Computed values

When Cs₂ZnSbH [P2₁/m] is calculated with PBEsol, the volume is 34 Å³/atom. When HfTaSi [I4/mmm] is calculated with vdW-DF-cx, the volume is 18 Å³/atom. We ran vdW-DF-cx on PbClI [P3m1] and found that its volume is 36 Å³/atom. We ran PBEsol on Cs2TeO4 [I4/mmm] and found that its volume is 18 Å³/atom. We ran PET-OMat-S+D3(BJ) (machine-learned potential) on In₂SnSe [I-42d] and found that its volume is 33 Å³/atom. We ran r²SCAN on Pb₂SnS₃ [Immm] and found that its volume is 26 Å³/atom. When Sr₃In₃SnGe₂H₃ [R3] is calculated with PET-OMAD-S+D3(BJ) (machine-learned potential), the volume is 21 Å³/atom. When Cs₂BaCdAs₂ [P-4m2] is calculated with B3LYP, the volume is 41 Å³/atom. When V₃Te₂ [I4/mmm] is calculated with r2SCAN+D3(BJ), the volume is 19 Å³/atom. When TaTi₃Mo₂Pt₂ [I4mm] is calculated with PET-OMAD-S (machine-learned potential), the volume is 16 Å³/atom. When NbTe4 [P4/mcc] is calculated with r²SCAN, the volume is 30 Å³/atom. Experiment gives NbTe4 (P4/mcc) a volume of 28.88 Å³/atom (diffraction). We ran r²SCAN on Hf₅Fe₄Cu [P4/mmm] and found that its volume is 16 Å³/atom. We ran r²SCAN on CuInTeS [P1] and found that its volume is 25 Å³/atom. We ran r²SCAN on MgZrRhZn [F-43m] and found that its volume is 17 Å³/atom. When Y₄HfC₅ [I4/m] is calculated with PBEsol, the volume is 15 Å³/atom. When ordered Zr₀.₅Ti₀.₅Te₂ [P2/m] is calculated with r2SCAN+D3(BJ), the volume is 29 Å³/atom.